DFT results

r2SCAN predicts that LiAgB2S4 [I-4] has a bulk modulus of 86 GPa.

r2SCAN gives Hf5CN4 [I4/m] a V/N of 11.8 Å³/atom.

r2SCAN gives ordered Zr0.75Ti0.25O2 [P1] a net magnetic moment μ of 0.00 μ_B/atom.

r2SCAN gives Sc3GeSe2 [Immm] a net magnetic moment μ of 0.00 μ_B/atom.

a learned potential, harmonic, on a structure that the potential relaxed and DFT didn't gives Na2MgMnF6 [P21/m] a minimum optical mode frequency at Γ from a machine-learning force field (MLFF, imaginary modes negative) of 66 cm-1, a maximum phonon frequency at Γ from a machine-learned interatomic potential (no NAC) of 499 cm-1, a phonon ω_min over cell-doubling q (ML potential, < 0 if imaginary) of 55 cm-1, a wavenumber of the largest imaginary mode from a machine-learned force field (written as negative, 0 if absent) of 0 cm-1, a maximum phonon frequency (machine-learning potential) of 548 cm-1 and a MLIP-predicted mean phonon wavenumber of 257 cm-1.

r2SCAN+U gives FeMnYO5 [Pbam] a net magnetic moment μ of 0.25 μ_B/atom.

r2SCAN predicts that the (110) face of Sn3Zn6P8 [P-4m2] has an E_surf of 0.76 J/m2.

r2SCAN+U predicts that Cu3AsO3 [R3c] has a density of 5.04 g cm⁻³ and an energy above the lowest-energy combination of other phases of 65 meV per atom.

r2SCAN predicts that AlSi3C3N [P3m1] (temperature: 300) has a maximum directional lattice thermal conductivity at 300 K from the Boltzmann transport equation with r2SCAN of 351.04 W/mK, an isotropic average of the lattice thermal conductivity tensor at 300 K without isotopic disorder (phonon Boltzmann equation, r2SCAN meta-GGA) of 329.72 W/mK, a four-phonon scattering rate of heat-carrying phonons normalized to their total rate at 300 K (Boltzmann equation, r2SCAN functional) of 1.3 %, a Λ_50 at 300 K (phonon BTE, r2SCAN) of 530.2 nm, a r2SCAN-BTE κ_l ∥ a at 300 K of 351.04 W/mK and a κ_lat,b (300 K, BTE, r2SCAN) of 351.04 W/mK.

r2SCAN with the gap of HSE06, with independent particles gives pyrochlore Y2Ti2O7 [Fd-3m] an extinction coefficient κ of the film at a wavelength of 193 nm of 0.89 and a n (film, λ = 193 nm) of 1.96.

r2SCAN predicts that the (111) face of TiHgCu2Se4 [P-42m] has an E_surf of 0.41 J/m2.

r2SCAN predicts that Tl2O [R-3m] has a V/N of 23.9 Å³/atom. Measurements on Tl2O (R-3m) find a volume of 22.51 Å³/atom (diffraction).